First-principles data

Task: estimate the DFT-r2SCAN result for La4OsBr4 (C2/c) (temperature: 300).
Answer: max. principal κ_L (300 K, BTE, r2SCAN) 0.72 W/m·K, minimum over directions of the lattice thermal conductivity κ_l at room temperature from r2SCAN Boltzmann transport 0.39 W/m·K, lattice thermal conductivity anisotropy ratio κ_max/κ_min at room temperature (BTE, r2SCAN) 1.86, Tr(κ_L)/3 of the isotopically pure material at room temperature (BTE, r2SCAN functional) 0.50 W/m·K, mean phonon Γ/ω (r2SCAN, 300 K) 4.2 % and r2SCAN coherence fraction κ_C/(κ_P + κ_C) at room temperature 28 %

Q: What does DFT-r2SCAN give for half-Heusler LiMgSb (temperature: 300, grain: 50)?
A: The max. principal κ_L (300 K, BTE, r2SCAN) is 10.81 W/m·K, the minimum over directions of the lattice thermal conductivity κ_l at room temperature from r2SCAN Boltzmann transport is 10.81 W/m·K, the lattice thermal conductivity anisotropy ratio κ_max/κ_min at room temperature (BTE, r2SCAN) is 1.00, the Tr(κ_L)/3 of the isotopically pure material at room temperature (BTE, r2SCAN functional) is 10.97 W/m·K, the mean relative phonon linewidth at room temperature (BTE, r2SCAN) is 1.6 % and the phonon MFP at 50% of cumulative κ_L at room temperature from the Boltzmann transport equation with r2SCAN is 128.3 nm.

Q: What does DFT-r2SCAN give for 3R-AgRhO2 (temperature: 300)?
A: The max. principal κ_L (300 K, BTE, r2SCAN) is 72.91 W/m·K, the Tr(κ_L)/3 of the isotopically pure material at room temperature (BTE, r2SCAN functional) is 62.26 W/m·K, the Γ_4ph/Γ_total of heat-carrying phonons at room temperature (r2SCAN, BTE) is 16 %, the phonon MFP at 50% of cumulative κ_L at room temperature from the Boltzmann transport equation with r2SCAN is 91.2 nm, the lattice thermal conductivity along the a axis at room temperature from the Boltzmann transport equation with r2SCAN is 72.91 W/m·K and the κ_lat,b (300 K, BTE, r2SCAN) is 72.91 W/m·K.

Task: estimate the r2SCAN+rVV10 result for NaI (Fm-3m) (temperature: 300).
Answer: max. principal κ_L (300 K, BTE, r2SCAN) 2.14 W/m·K, Tr(κ_L)/3 of the isotopically pure material at room temperature (BTE, r2SCAN functional) 2.14 W/m·K, Γ_4ph/Γ_total of heat-carrying phonons at room temperature (r2SCAN, BTE) 32 %, phonon MFP at 50% of cumulative κ_L at room temperature from the Boltzmann transport equation with r2SCAN 19.0 nm, lattice thermal conductivity along the a axis at room temperature from the Boltzmann transport equation with r2SCAN 2.14 W/m·K and κ_lat,b (300 K, BTE, r2SCAN) 2.14 W/m·K
In experiments on NaI (Fm-3m), the thermal conductivity is 1.8 W/(m K) (300 K).